DFT results

YNi2B2C [I4/mmm] was studied in LDA, where its electronic density of states near the Fermi level (within about 0.4 eV) equals 0.393 states/eV per atom.
Within revPBE, TiMo(010) surface [Cmmm, orthorhombic] (11.6 Å thin film) is found to have an E_surf of 2.18 J/m^2.
TaMoN₂ [P6₃/mmc, hexagonal] was studied in LDA, where its electronic density of states near the Fermi level (within about 0.4 eV) equals 0.290 states/eV per atom.
Within PBE, magnesium germanium nitride(112̄0) surface [P3m1, trigonal] (8.1 Å thin film) is found to have a computed minimum direct band gap of 0.760 eV. As measured, MgGeN2 (Pna21) has a band gap of 4.28 eV (film, optical transmittance).
A neutral Pt vacancy in fluorite-type PtAl2 [Fm-3m] (24-atom cell, Al-rich) was studied in PBEsol (remark: doubtful), where its formation energy equals 1.14 eV.
Within PBE, a 2D slab of orthorhombic germanium selenide (layer count 1) is found to have an EA of 3.39 eV. In the lab, GeSe (Pnma) shows an electron affinity of 4.27 eV (ionisation energy less the band gap).
Ti₂SnGeO₈ [P1̄, triclinic] was studied in rigid-ion Morse (force field), where its Hill shear modulus equals 134.5 GPa, its Young's modulus E in the Hill approximation equals 339.2 GPa, its largest normal-mode wavenumber at the simulation cell's Brillouin-zone center equals 900.2 cm^-1, its Poisson's ratio from the Hill-averaged bulk and shear moduli equals 0.261, its vL (polycrystal) equals 8.738 km s⁻¹ and its isotropic aggregate VS equals 4.968 km s⁻¹.
Within LDA, Ta-site W (site 2 of 2) in LaYTa₂O₈ [P2, monoclinic] (substituted fraction x = 1/4) is found to have a net spin magnetic moment per cell of 0.999 Bohr magnetons.
Within MACE-MPA-0 (machine-learned potential), MgScGaO₄(112̄0) surface [R3m, rhombohedral] (4.9 Å thin film) is found to have an E_surf of 1.19 J/m^2.
Within PBE+D3(BJ), a (001) surface slab of AlCu (thickness ≈ 13 Å, indices referred to the ordered cell, Au substituted for the outermost Cu) is found to have a computed band gap Eg of 0.00 eV.
CuAl3 [P-3m1] was studied in PBEsol, where its electronic density of states near the Fermi level (within about 0.2 eV) equals 0.327 states/eV per atom and its average Fermi velocity equals 10.02 10⁵ m/s.
Within LDA, vanadium-site Al in TiVS₄ [P3̄m1, trigonal] (doped at 1 in 4, biaxially strained by -2.4% in the (0001) plane) (remark: doubtful: it includes the strain energy of another functional's geometry) is found to have a substitutional energy of 1.14 eV.
Within PET-MAD-S 1.6 (machine-learned potential), a neutral vacant Ge site (site 2 of 3) in Sn₂Si₃Ge₅ [Cm, monoclinic] (30 atoms per supercell, pure elements as reference) is found to have a formation energy of 2.22 eV.
A 2D slab of MoSSe [Pm, monoclinic] (N = 2 layers) was studied in PBE0@PBE, where its computed band gap Eg equals 2.17 eV. When MoSSe (Janus 1H monolayer, P3m1) is measured, the optical gap is 1.75 eV (monolayer, 77 K, photoluminescence).
PbCdTe₂(112̄0) surface [R3̄m, rhombohedral] (6.6 Å thin film) was studied in PET-OMAD-S (machine-learned potential), where its E_surf equals 0.43 J/m^2.
Neutral Zr on the Hf site in HfZrSe₂Te₂ [P3m1, trigonal] (24-site supercell) was studied in PBEsol, where its electronic density of states near the Fermi level (within about 0.4 eV) equals 0.244 states/eV per atom.
Within PBE, CoCuSi₄(112̄0) surface [R3̄m, rhombohedral] (3.9 Å thin film) is found to have an electronic density of states near the Fermi level (within about 0.2 eV) of 0.410 states/eV per atom.
Within MACE-MPA-0 (machine-learned potential), γ-Ca₃P₂O₈ is found to have a mean atomic volume of 11.9 Å³ per atom. Experimentally, it has a volume of 11.42 Å³/atom (diffraction).
A neutral Hf vacancy (next to 4 C and 2 N) in Hf2CN [P4/mmm] (32-atom cell, from the pure elements) was studied in PBEsol (remark: doubtful: it includes the strain energy of another functional's geometry), where its formation energy equals 6.58 eV.
Within r2SCAN+D3(BJ), a 2D slab of antimony selenide [Pnma, orthorhombic] (layer count 1) is found to have a valence band maximum below the vacuum level of 5.34 eV. As measured, Sb2Se3 (orthorhombic, Pbnm setting, Pnma) has an ionisation energy of 5.13 eV ((100) face, XPS valence band edge and secondary electron cut-off).
The (11-20) surface of HfWCN [P3m1] (8.9 Å film) was studied in LDA, where its work function Φ equals 3.98 eV.
Within PBE+D3, Al₂Cu(010) surface [Cmcm, orthorhombic] (11.7 Å thin film) is found to have a work function Φ of 4.42 eV.
Within PBEsol, Sc₂CS(112̄0) surface [P3m1, trigonal] (5.7 Å thin film) (remark: doubtful: it includes the strain energy of another functional's geometry) is found to have an E_surf of 1.02 J/m^2.
Li2MgHg [P4/mmm] was studied in AM05, where its K0 equals 32 GPa.